| Formula | Symmetry | System | Functional | Remark | Result | experiment |
|---|---|---|---|---|---|---|
| SrPoO3 | Pna21 | - | hybrid DFT (HSE06) | - | theoretical band gap 3.5 eV | - |
| ReAgCaO5 | P4/nmm | - | DFT (r2SCAN) | - | shear modulus 10 GPa; Young's modulus 27 GPa | - |
| Zn5Pt2Sr5 | C2/m | - | DFT (r2SCAN) | - | bulk modulus 35 GPa | - |
| Sr7Ge2S6 | Fmm2 | - | DFT (r2SCAN) | - | net moment 0.0 μB/atom | - |
| Mg5Bi7Te16 | R3m | - | r2SCAN+rVV10 | - | bulk modulus 35 GPa | - |
| BaSF | Cmce | - | DFT (r2SCAN) | - | mean surface energy of the equilibrium shape 0.46 J/m²; share of the equilibrium shape on its main form of face 69 %; flatness of the equilibrium shape 1.21; elongation of the equilibrium shape 1.01; sphericity of the equilibrium shape 0.91; formation energy of a 5 nm particle -2.834 eV per atom | - |
| SnBa2B6O6S6 | R-3 | (01-15) face | G0W0@r2SCAN, with the vacuum from r2SCAN | - | ionisation energy by G0W0 6.28 eV; electron affinity by G0W0 2.03 eV | - |
| Be4Sr3BaF16 | P-4 | - | a hybrid's calculation of manganese's light (HSE06 ΔSCF on r2SCAN+U's structure, scaled to measurement) | - | energy of Mn²⁺'s emission 2.6 eV | - |
| double perovskite WCaSr2O6 | P21/c | - | hybrid DFT (HSE06) | - | theoretical least direct gap 4.75 eV; density 5.94 g/cm³; energy above competing phases -36 meV/atom | band gap = 3.51 eV (double perovskite, powder, optical gap quoted from earlier work) |
| Ba2CaB2N4 | P21/c | (011) surface | r2SCAN+rVV10 | may be polar | surface energy 1.0 J/m2 | - |
| HfCd2PbO6 | P21/c | neutral vacancy on the oxygen sublattice (VO), O-rich growth conditions | DFT (r2SCAN) | - | defect formation energy 2.4 eV | - |
| Mn13Ge2I24 | P-1 | (-111) surface | r2SCAN+U+rVV10 | - | surface energy 0.2 J/m2 | - |
| filled skutterudite Ru4KSb12 | - | (301) face | DFT (r2SCAN) | - | surface energy 0.9 J/m2 | - |
| SnN2 | Pa-3 | (201) face | r2SCAN+rVV10 | - | surface energy 2.2 J/m2 | - |
| GeO2 | Pbca | - | r2SCAN+rVV10 | - | density 6.04 g/cm³; cohesive energy 5.09 eV/atom | GeO2 (amorphous): density = 3.655 g/cm³ (initial bulk density of shock-wave sample); GeO2 (tetragonal, P42/mnm): cohesive energy = 4.9919 eV per atom (0 K) |
| SnHf3 | P63/mmc | - | DFT-PBEsol | - | density 12.98 g/cm³; energy above competing phases 12 meV/atom; states at Fermi level 0.70 per eV per atom | - |
| FeNi2S3 | Imm2 | - | DFT (r2SCAN) | - | largest atomic moment 3.24 μB; magnetisation 0.24 T; size of the spin polarisation at Fermi level 51 %; lead of parallel spins over the best other order 30.6 meV per magnetic atom | - |
| IrAg2Y14O14I19 | P-1 | - | DFT (r2SCAN) | - | net moment 0.0 μB/atom | - |
| B2 RuSi | - | - | DFT-PBEsol | - | shear modulus 119 GPa; Young's modulus 312 GPa | - |
| CsLaIr4Ge2Si2 | P4/mmm | - | DFT (r2SCAN) | - | density 9.62 g/cm³; cohesive energy 5.77 eV/atom; states at Fermi level 0.366 per eV per atom | - |
| fayalite (Fe2SiO4) | - | - | r2SCAN+U | - | magnetisation 0.00 T; lead of parallel spins over the best other order -15 meV per magnetic atom | - |
| La23TcO24(O2)12 | Pm | - | hybrid DFT (HSE06) | - | theoretical band gap 2.5 eV | - |
| GdMgBO4 | Pnma | interstitial H | DFT (r2SCAN) | - | binding energy of one added H atom -2.50 eV; volume that one added H atom takes up 8.1 Å³; change of the cell's net moment with one H atom added 1 μB | - |
| AlPdCaSi2 | I-4m2 | - | DFT (r2SCAN) | - | volume 18 Å³/atom | - |
| KLaNb4O12 | Pmn21 | - | DFT (r2SCAN) | - | net moment 0.0 μB/atom | - |
| Mo3Ta2Mg2N8 | Cmc21 | (011) face | DFT-PBEsol | may be polar | surface energy 2.5 J/m2 | - |
| K8HC13O(OH)7 | P-1 | - | r2SCAN+rVV10 | - | energy of formation -0.9 eV/atom | - |
| Sn2RhMg | Cmcm | - | DFT (r2SCAN) | - | net moment 0.0 μB/atom | - |
| ScCr6Te8 | P-3m1 | - | r2SCAN+rVV10 | - | bulk modulus 61 GPa | - |
| CuPt5 | I4/mmm | - | DFT-PBEsol | - | net moment 0.0 μB/atom | - |
| GdCu8Cd3GaGe3Te4Se12 | Pm | - | r2SCAN+rVV10 | - | density 5.94 g/cm³; energy above competing phases 57 meV/atom; cohesive energy 3.53 eV/atom | - |
| MoNbS3 | P6322 | - | DFT (r2SCAN) | - | density 5.44 g/cm³; energy above competing phases 55 meV/atom; cohesive energy 5.24 eV/atom | - |